Computed values

With DFT-HSE06, we obtain for hexagonal Ta3ZrN4 (tantalum zirconium nitride) (space group P-6m2) (in the Ta3NbN4 lattice) an average DOS within approximately ±0.2 eV of the Fermi level of 0.192 states/eV per atom. Calculations on monoclinic As2NaO7Y (space group C2) ([100] axis strained uniaxially by -2%) with DFT-r2SCAN (remark: doubtful: two programs disagree under PBEsol) yield a minimum distance from As to its nearest neighbors of 1.663 Å and a first-shell As bond distance (max.) of 1.750 Å. Calculations on monoclinic MgLa2TiO6 (magnesium lanthanum titanium oxide) (space group C2/m) with DFT-HSE06 yield a V/N of 12.1 Å³ per atom. As measured, MgLa2TiO6 (P21/c) has a volume of 12.10 Å³/atom (diffraction). With PET-MAD-S 1.6 (machine-learned potential), we obtain for trigonal Mg3HgZn4S8 (magnesium mercury zinc sulfide) (space group P3m1) (remark: without LO-TO splitting) a highest phonon wavenumber at q = 0 (without LO–TO splitting) of 409 cm⁻¹. With TASK, we obtain for orthorhombic intermetallic CuIr3 (space group Cmmm) ([100] axis strained uniaxially by -2.4%) an average DOS within approximately ±0.2 eV of the Fermi level of 1.273 states/eV per atom and an average electron speed at the Fermi level of 3.899 10⁵ m/s. Calculations on CdHgZn2Te2Se2 (space group P2) with vdW-DF-cx yield a V/N of 29.0 Å³ per atom. Calculations on orthorhombic BaSr2O3 (barium strontium oxide) (space group Immm) with Hartree-Fock+SOC yield a bulk modulus B0 of 84 GPa. Calculations on orthorhombic BGa2N5Sc2 (space group Imm2) (in the Ga2Al2BN5 lattice) with DFT-HSE06 yield a computed bandgap energy of 3.29 eV. Calculations on hexagonal BaZnGe (barium zinc germanide) (space group P63/mmc) with DFT-PBEsol yield a mass density of 5.720 g/cm3, an average nearest-neighbor distance ⟨dNN⟩ of 2.848 Å, a lattice constant a of 4.376 Å, a unit-cell parameter c of 9.640 Å and an avg. NN distance at the Ba site (12 neighbors) of 3.492 Å. As measured, it has a = 4.457, c = 9.655 Å (diffraction). With DFT-PBEsol, we obtain for hexagonal ScRh3B2 (scandium rhodium boride) (space group P6/mmm) a V/N of 12.4 Å³ per atom. With DD-PBE0, we obtain for rhombohedral BeZnTe2 (beryllium zinc telluride) (space group R3m) ((0001) in-plane biaxial strain of +3%) a computed bandgap energy of 2.45 eV. Calculations on trigonal C6Si2VW3 (space group P3m1) with PET-MAD-S 1.6 (machine-learned potential) (remark: without LO-TO splitting) yield a highest phonon wavenumber at q = 0 (without LO–TO splitting) of 798 cm⁻¹. With HSEsol, we obtain for Al2N (space group R-3m) an average DOS within approximately ±0.2 eV of the Fermi level of 0.144 states/eV per atom. With DFT-r2SCAN, we obtain for orthorhombic intermetallic NbHfAl (space group Imma) a mass density of 8.740 g/cm3, an average nearest-neighbor distance ⟨dNN⟩ of 2.838 Å, a lattice constant a of 5.343 Å, a unit-cell parameter c of 7.829 Å and an avg. NN distance at the Hf site (6 neighbors) of 2.723 Å. Calculations on Zr2Ti3VO2 (space group Imm2) (-1.2% uniaxial strain along [010]) with PBEsol+DMFT yield a max. long-lived d moment (PM state) of 0.354 μB, a largest unscreened (instantaneous) d-shell local moment of 1.949 μB and a m*/m_band of 1.230. With DFT-HSE06, we obtain for tetragonal intermetallic WPd3In2 (space group P4/mmm) an average DOS within approximately ±0.2 eV of the Fermi level of 0.458 states/eV per atom, a G_Hill of 53.88 GPa, a Young's modulus E in the Hill approximation of 146.0 GPa, a C11 of 223.5 GPa, a C12 of 126.1 GPa and a C13 of 151.8 GPa. Calculations on orthorhombic Cu3Ge ((001) in-plane biaxial strain of +1.5%) with DFT-r2SCAN yield a V/N of 12.5 Å³ per atom. Calculations on rhombohedral CsRhSe2 (cesium rhodium selenide) (space group R3m) with PET-OMAD-S (machine-learned potential) yield a C44 of 24.62 GPa, an isotropic Poisson ratio (VRH) of 0.301, a longitudinal wave velocity of the polycrystalline aggregate of 3.755 km/s, an aggregate shear-wave velocity VS of 2.004 km/s and a Debye temperature (elastic) of 229.5 K. Calculations on 1T-Se2Ta (space group P-3m1) ([11-20] axis strained uniaxially by -0.8%) with BEEF-vdW yield a V/N of 23.5 Å³ per atom. Experiment gives unstrained Se2Ta (P63/mmc) a volume of 21.75 Å³/atom (diffraction). With RS-DDH, we obtain for rhombohedral AgLuSSe (space group R-3m) a computed bandgap energy of 2.25 eV. Calculations on trigonal intermetallic CaMg2Bi2 (space group P-3m1) ((0001) in-plane biaxial strain of -0.75%) with vdW-DF3-opt2 yield a V/N of 29.4 Å³ per atom. Experiment gives unstrained CaMg2Bi2 (P-3m1) a volume of 29.76 Å³/atom (diffraction). With DFT-r2SCAN, we obtain for tetragonal Se2Si (space group P42/mnm) a V/N of 22.1 Å³ per atom. In the lab, Se2Si (Ibam) shows a volume of 28.25 Å³/atom (diffraction). With DFT-r2SCAN, we obtain for KGaSnS4 (space group I-4) a lattice constant a of 6.774 Å, a unit-cell parameter c of 8.679 Å, a mass density of 2.967 g/cm3, an average nearest-neighbor distance ⟨dNN⟩ of 2.426 Å, a minimum distance from K to its nearest neighbors of 3.108 Å and a first-shell K bond distance (max.) of 3.108 Å. In the lab, KGaSnS4 (cubic, Pa-3) shows a density of 3.19 g/cm³ (X-ray density). With DFT (LDA), we obtain for tetragonal GePW2 (space group P4mm) a computed bandgap energy of 0.00 eV.